At the DFT (PBEsol) level, monoclinic Ni2BaGeAs (#12) (+1% [010] uniaxial strain) shows a unit-cell parameter a of 11.95 angstrom, a b-axis lattice constant of 4.189 angstrom, a cell length c of 8.485 angstrom, a density of 6.801 g/cm^3, a mean nearest-neighbor separation of 2.510 angstrom and a minimum first-shell distance around Ba of 3.259 angstrom.
At the PET-MAD-S 1.6 (machine-learned potential) level, Ta3Nb3Ga2 (Pmm2) shows a formation energy of -0.2 eV/atom.
At the SevenNet-0 (machine-learned potential) level, Ni3Au2Ag3Sn4 (P2/m) (remark: without LO-TO splitting) shows an ω_max(Γ) of 185 cm⁻¹.
At the DFT (PBE) level, anti-Ruddlesden-Popper Sr4Sb2O (I4/mmm) shows a m_h* (harmonic average over directions) of 0.268 m0, a Hill-averaged shear modulus G_H of 27.65 GPa, a polycrystalline Young's modulus (Hill) of 67.81 GPa, an elastic constant C11 of 85.87 GPa and an elastic constant C12 of 19.73 GPa.
At the DFT (PBEsol) level, an isolated sheet of Ta2GeO2 shows a unit-cell parameter a of 3.009 angstrom, a mean nearest-neighbor separation of 2.065 angstrom and a geometric thickness (center to center of the outermost atoms) of 6.941 angstrom.
According to r2SCAN meta-GGA, hexagonal GaTi2B (#194) has a volume of 15 A^3/atom.
According to GW (G0W0 from PBE), In2AlGaS6 (P1) has a calculated lowest direct bandgap of 2.696 eV.
At the PBE+D3(BJ) level, hexagonal NbMoW2S8 (#187) shows a density of 6.382 g/cm^3, a mean nearest-neighbor separation of 2.419 angstrom, a unit-cell parameter a of 3.188 angstrom, a cell length c of 24.04 angstrom and a mean Nb-site bond distance (CN = 6) of 2.441 angstrom.
At the LDA (VWN) level, NiCr2S4 (Fd-3m) shows a magnetic moment of 0.6 μB/atom.
At the r2SCAN meta-GGA level, NiPTe3 (C2/m) shows a calculated band gap E_g of 0.0 eV.
According to r2SCAN meta-GGA, beta-tin(IV) nitride has an electron effective mass m* of 0.11 m0.
According to SevenNet-0 (machine-learned potential), Ir3Co5 (Fmm2) (remark: without LO-TO splitting) has an ω_max(Γ) of 228 cm⁻¹.
At the SevenNet-0 (machine-learned potential) level, monoclinic TaZrAlC3 (#12) shows a volume of 12 A^3/atom.
According to DFT-LDA, trigonal GaIn2N3 (#164) ((10-10) biaxial strain, ε_∥ = +2.25%, ε_⊥ = 0) has an energy difference ΔE with respect to the unstrained lattice of 15.17 meV atom⁻¹ and a mean in-plane normal stress in the tension-positive convention of 9.198 GPa.
According to optB88-vdW, monoclinic Au3Li2H6 (#12) has a formation energy of 0.0 eV/atom.
At the MS2 level, Pb2ZrGeO6 (Amm2) (remark: doubtful: it includes the strain energy of another functional's geometry) shows a formation energy of -2.1 eV/atom.
According to PET-OMat-S (machine-learned potential), triclinic nickel tantalate (#2) ((001) plane strained biaxially by +1%) has an energy difference ΔE with respect to the unstrained lattice of 1.136 meV atom⁻¹ and a mean in-plane normal stress in the tension-positive convention of 1.390 GPa.
According to DFT (PBE), monoclinic Hg4S3Se (#6) has a calculated band gap E_g of 0.0 eV.
According to DFT (PBEsol), BaCaH4 (Pmn21) (remark: doubtful) has a cell length c of 7.129 angstrom.
According to PBE+U, α-chromic oxide has a magnetic moment of 0.0 μB/atom.
According to HSE06@PBE, hexagonal Ga2SeS (#187) has a calculated lowest direct bandgap of 1.825 eV.
According to DFT (PBE), monoclinic HfY2GeO7 (#8) (at p = 10 GPa) has an electron effective mass m* of 0.60 m0.
At the PBE+D3(BJ) level, GeS2 (P42/nmc) (remark: doubtful) shows an average high-frequency dielectric constant of 6.411 and a n_avg (long-wavelength limit, mean over directions) of 2.532. In the lab, GeS2 (amorphous) shows a refractive index of 2.2 (at 589 nm).
At the PET-OMat-S (machine-learned potential) level, BaPbSn2O6 (P4/mmm) shows a volume of 14 A^3/atom.
According to DFT (PBEsol), monoclinic SnCoCu2Te4 (#5) has a formation energy of 0.2 eV/atom.
According to DFT (PBEsol), monoclinic CdZn3Mg2O6 (#8) (-3% [010] uniaxial strain) has a first-shell Cd bond distance (max.) of 2.168 angstrom and a ⟨ε_⊥⟩ of 1.053 %.
At the r2SCAN meta-GGA level, Cd2Zr2P3Cl3 (C2/m) shows a calculated lowest direct bandgap of 1.046 eV.
At the r2SCAN meta-GGA level, orthorhombic SnSiO4 (#65) shows a calculated band gap E_g of 2.6 eV.
According to DFT (PBE), WNb2VO8 (Pmmm) has a unit-cell parameter a of 2.905 angstrom, a b-axis lattice constant of 6.862 angstrom, a cell length c of 6.912 angstrom, a density of 6.611 g/cm^3 and a mean nearest-neighbor separation of 2.001 angstrom.
At the PET-MAD-S 1.6 (machine-learned potential) level, trigonal AlGaInAs3 (#156) shows a B_0 of 62 GPa.
According to GW (G0W0 from PBE), α-germanium monotelluride (#160) has a calculated band gap E_g of 0.4 eV. Experiment gives GeTe (R3m) a band gap of 0.6 eV (distorted rock salt).
At the DFT (PBE) level, tetragonal NbW3C4 (#123) shows a volume of 11 A^3/atom.